Computed values

crystal, space group, method, remark, result, experiment
LiTaO3, P4/mbm, PBE, -, calculated energy band gap 2.39 eV, LiTaO3 (R3c): band gap 4.64 eV (optical absorption edge)
Ge3C, R3m, LAK, -, density of states N(E) averaged over approximately E_F ± 0.2 eV 0.117 states/eV per atom, -
Cd5PbTe6, C2/m, revTPSS, doubtful: it includes the strain energy of another functional's geometry, heat of formation -0.28 eV/atom, -
SiGeO4, Pmn2_1, RPBE, -, electron band mass 0.35 m_e, -
FeNiB2, I-4m2, MS2, -, density of states N(E) averaged over approximately E_F ± 0.4 eV 0.333 states/eV per atom; spin polarization near the Fermi level 8.58 %; largest atomic spin magnetic moment 1.148 Bohr magnetons, -
SnReS3Se, P3m1, PBE+D3(BJ), -, mass per unit volume 6.560 g/cc; average nearest-neighbor distance ⟨d_NN⟩ 2.520 angstrom; lattice constant a 3.445 angstrom; unit-cell edge length c 23.65 angstrom; avg. NN distance at the Sn site (6 neighbors) 2.607 angstrom, -
InBN2, Cm, r2SCAN, -, electron band mass 0.21 m_e, -
SnC, Fm-3m, rev-vdW-DF2, -, density of states N(E) averaged over approximately E_F ± 0.2 eV 0.436 states/eV per atom; Fermi-surface average of v_F 6.879 10⁵ m/s; energy relative to the Imm2 phase 193.6 meV per atom, -